Computed values

Li2B4O7 (lithium tetraborate) (#110) | rVV10 | elastic constant C33: 44.9 GPa | elastic constant C44: 53.7 GPa | elastic constant C66: 52.5 GPa; vs observed: C33 56.8 GPa (tetragonal (4mm), single crystal), C44 57.3 GPa (tetragonal), C66 46.4 GPa (tetragonal)
ferrite (iron) | r²SCANh | magnetic moment: 2.82 μB per atom; vs observed: saturation moment per atom 2.221 μB
SrSn2Se4 (Fdd2) | rev-vdW-DF2 (remark: it relaxed far from the starting structure) | calculated band gap: 1.12 eV
Hg3Tl2Te4 (#15) | r²SCAN+D3 | formation energy: -0.25 eV per atom
EuGe2-type strontium digermanide | HSE06 | formation energy: -0.51 eV per atom
Ta5Ge3 (I4/mcm) | r²SCAN+D3 | volume: 16.3 Å³ per atom
chalcopyrite zinc tin arsenide | r²SCAN0 | calculated least direct gap: 1.59 eV; vs observed: band gap 0.75 eV
Ni13Nd3B2 (#191) | PBEsol | longitudinal speed of sound: 5.56 km/s | transverse speed of sound: 2.98 km/s | Debye temperature: 423 K; vs observed: Debye temperature 285.9 K (calorimetric)
rutile MgF2 (P42/mnm) | revTPSS | isotropic shear modulus: 51.3 GPa | isotropic Young's modulus: 131 GPa | isotropic Poisson's ratio: 0.273 | elastic constant C11: 130 GPa | elastic constant C12: 84.7 GPa | elastic constant C13: 60.4 GPa; vs observed: shear modulus 53.9 GPa, Young's modulus 138.5 GPa (tetragonal), Poisson's ratio 0.269, C11 137 GPa (tetragonal, single crystal, 298 K), C12 88 GPa (single crystal), C13 62 GPa (single crystal)
CsSbSe2 (P21/c), on the r2SCAN+rVV10 structure | QSGW with the vertex | calculated least direct gap: 2.76 eV
KInTe2O6 (#62) | vdW-DF-cx | calculated least direct gap: 2.72 eV
Cs (Im-3m) | r²SCAN0 | volume: 124.8 Å³ per atom; vs observed: volume 111.66 Å³/atom (78 K, diffraction)
Cs2Ba3(P2O7)2 (P212121) | RPBE | lattice constant a: 9.180 Å | lattice constant b: 10.152 Å | lattice constant c: 19.339 Å; vs observed: a = 9.017, b = 9.606, c = 18.689 Å (296 K, diffraction, on the paper's own axes)
wulfenite (PbMoO4) (I41/a) | r²SCANh | isotropic shear modulus: 26.3 GPa | isotropic Young's modulus: 70.7 GPa | isotropic Poisson's ratio: 0.346 | elastic constant C11: 114 GPa | elastic constant C12: 72.4 GPa | elastic constant C13: 55.5 GPa; vs observed: shear modulus 24 GPa, Young's modulus 66 GPa, Poisson's ratio 0.342 (298 K, Hill average from single-crystal elastic constants, ultrasonic pulse), C11 108 GPa (experiment of Gabrielyan 1975), C12 63.2 GPa (experiment of Gabrielyan 1975), C13 50.7 GPa (experiment of Gabrielyan 1975)
L10 RhTi | r²SCAN+D3 | formation energy: -0.80 eV per atom; vs observed: RhTi (phase not stated): formation enthalpy -143 kJ/mol (calorimetry at 1400 K, high-temperature mixing calorimetry)
wurtzite zinc oxide (#186) | r²SCAN0 (remark: of the electrons alone, at long wavelengths) | refractive index: 1.88 | birefringence: 0.0149; vs observed: refractive index 2.02 (average, white pigment), size of the birefringence 0.016 (zincite, at 589 nm, uniaxial positive)
CsLu7Se11 (Cmce) | r²SCAN+rVV10 | lattice constant a: 15.807 Å | lattice constant b: 13.809 Å | lattice constant c: 19.452 Å; vs observed: a = 15.849, b = 13.858, c = 19.509 Å (293 K, diffraction, on the paper's own axes)
Mo3Sb7 (Im-3m) | RPBE | magnetic moment: 0.00 μB per atom
InBiBa2S5 (#36) | vdW-DF-cx | formation energy: -1.36 eV per atom
LaAu2Ge2 (I4/mmm) | r2SCAN | volume: 21.0 Å³ per atom
cubanite (CuFe2S3) (Pnma) | PBE+U | elastic constant C33: 89.3 GPa | elastic constant C44: 14.9 GPa | elastic constant C66: 11.0 GPa
TaCl5 (tantalum pentachloride) (#12) | PBEsol | volume: 29.6 Å³ per atom; vs observed: volume 26.38 Å³/atom (193 K, diffraction)
orthorhombic bismuth sulfide | vdW-DF2 | calculated least direct gap: 1.29 eV; vs observed: Bi2S3 (Pnma): smallest direct gap 1.7 eV (electrodeposited film)
hemimorphite (Zn4Si2O7(OH)2·H2O) | r²SCAN0 | volume: 11.4 Å³ per atom; vs observed: volume 11.48 Å³/atom (diffraction)
green phase Y211, on the r2SCAN+rVV10 structure | HSE06 (remark: on the structure from r²SCAN+rVV10) | electronic permittivity: 4.19
HfAu3 (Pmmn) | r²SCAN0 | formation energy: -0.51 eV per atom
dioptase (CuSiO3·H2O) | optB88-vdW | spin moment of Cu: 0.61 μB
Sn2ZnNa2S6 (#43), on the r2SCAN+rVV10 structure | B3LYP | calculated least direct gap: 3.10 eV; vs observed: band gap 2.71 eV (orthorhombic)
YVO4 (yttrium orthovanadate) (#141) | PBE0 (remark: the highest of several in any direction) | LO phonon at Γ: 993 cm⁻¹
B2 PdLu | revPBE+D3 | magnetic moment: 0.00 μB per atom
EuKGeS4 (#4) | AM05 | magnetic moment: 0.86 μB per atom
TlPbI3 (thallium lead iodide) (#63) | B3LYP | calculated least direct gap: 3.35 eV; vs observed: band gap 2.17 eV (single crystal, UV-vis-IR absorption spectroscopy)